DFT results

[PBEsol+DMFT] YLuCo4Ge4 [Cmmm]: largest local d moment surviving at long times in the paramagnet = 0.181 μB, largest instantaneous d-shell moment m_inst = 1.406 μB, quasiparticle mass renormalisation = 1.328
[GW (G0W0 from HSE06)] rhombohedral Pb3Nb2O8 [#166], constrained to the Ba3Nb2O8 lattice: calculated Eg = 4.67 eV [experimental value: unstrained Pb3Nb2O8 (phase not stated): band gap 2.72 eV]
[OFR2] trigonal SnPt2Se6 [#164]: average DOS within approximately ±0.2 eV of the Fermi level = 0.103 states/eV per atom
[r2SCAN] tetragonal SrCuSn3 [#107]: ρλ product along [001] = 68.27 10⁻¹⁶ Ω m²
[PBEsol] trigonal BaLaZn3In [#156]: average volume per atom = 25.9 Å^3/atom
[r2SCAN] rhombohedral Ag3AuS2 [#155]: ΔEf = -0.13 eV per atom
[MS-B86bl] cinnabar (HgS) (remark: doubtful: it relaxed to a cell whose proportions differ from the given one's by over 8%): average volume per atom = 34.7 Å^3/atom [experimental value: volume 23.55 Å³/atom (diffraction)]
[PBEsol] cubic IrCo7 [#225]: average volume per atom = 11.0 Å^3/atom
[r2SCAN] monoclinic MgCdHg2S4 [#8]: calculated Eg = 0.85 eV
[PBEsol] rhombohedral KRhO2 [#160]: C13 = 61.02 GPa, C33 = 207.5 GPa, C44 = 35.20 GPa, Poisson's ratio (Hill) = 0.296, longitudinal acoustic velocity (polycrystalline average) = 5.908 km s⁻¹, polycrystalline transverse sound velocity = 3.179 km s⁻¹
[PBEsol] tetragonal TiHg [#129] (remark: without LO-TO splitting): highest optical phonon frequency at Γ = 251 cm^-1
[HSE06] tetragonal ZrNbGa [#139]: calculated Eg = 0.00 eV